{"compound": "wolframite-type NbO4Sc", "space_group": "P2/c, monoclinic", "system": "(010) surface plane, slab: large", "method": "the study of adsorption in HSE06 (starting from r2SCAN's structures)", "adsorption energy of NH3 by HSE06 [eV]": -0.98}
{"compound": "Ca8La", "space_group": "I4/mmm, tetragonal", "system": "(100) surface plane", "method": "DFT (r2SCAN)", "work function [eV]": 2.88}
{"compound": "Zn3TeS2", "space_group": "Cmc21", "method": "hybrid DFT (HSE06)", "calculated least direct gap [eV]": 2.99, "calculated band gap with spin-orbit coupling [eV]": 2.86}
{"compound": "InMgPd6", "space_group": "I4mm, tetragonal", "system": "(114) surface plane", "method": "DFT (r2SCAN)", "adsorption energy of whole H2S in r2SCAN [eV]": -0.71}
{"compound": "C3Nb4Si MAX phase", "method": "DFT (r2SCAN)", "elongation of the equilibrium shape": 1.16, "flatness of the equilibrium shape": 1, "share of the equilibrium shape on its main form of face [%]": 33.4, "mean surface energy of the equilibrium shape [J/m²]": 2.17, "formation energy of a 5 nm particle [eV per atom]": -0.398, "sphericity of the equilibrium shape": 0.95}
{"compound": "La3FeO6", "space_group": "Cmc21", "system": "ion: Cu, by: interstitial, directions: 1", "method": "a search for hops corrected in HSE06 (with a learned potential, which alone relaxed some or all structures)", "migration barrier for interstitial Cu along the easiest path, by HSE06 [eV]": 0.23}
{"compound": "CaGa16Ge8N32Zn7", "space_group": "I-42m, tetragonal", "method": "r2SCANh", "formation energy [eV/atom]": -0.52}
{"compound": "BaLa5Te8", "space_group": "I-4", "method": "DFT (PBEsol)", "volume [Å³/atom]": 31.8}
{"compound": "Ba16Hf7O32Ru", "space_group": "P4/mmm, tetragonal", "method": "DFT (PBEsol)", "shear modulus [GPa]": 60, "Young's modulus [GPa]": 155}
{"compound": "Al2Fe3Ga", "space_group": "P6_3/mmc, hexagonal", "method": "DFT (r2SCAN)", "shear modulus [GPa]": 63, "Young's modulus [GPa]": 161}
{"compound": "Zr2Al", "space_group": "I4/mcm", "method": "DFT (r2SCAN)", "formation energy [eV/atom]": -0.36}
{"compound": "Ag16In7SbB8S32", "space_group": "I-4", "method": "hybrid DFT (HSE06)", "formation energy [eV/atom]": -0.40}
{"compound": "δ-Al3Pd2", "system": "(01-11) surface plane", "method": "RPBE", "adsorption energy of H by RPBE [eV]": 0.109, "adsorption energy of CO by RPBE [eV]": -0.52, "adsorption energy of H less that of CO by RPBE [eV]": 0.63}
{"compound": "S2Sn", "space_group": "I-42d, tetragonal", "method": "r2SCAN+rVV10", "shear modulus [GPa]": 11, "Young's modulus [GPa]": 28}
{"compound": "C4HfTa3", "space_group": "Pm-3m, cubic", "method": "DFT (LDA)", "magnetic moment [μB/atom]": 0.00}
{"compound": "α-GeS", "method": "hybrid DFT (HSE06)", "calculated least direct gap [eV]": 1.78, "lab value": "smallest direct gap = 1.6 eV (single crystal, room-temperature absorption)"}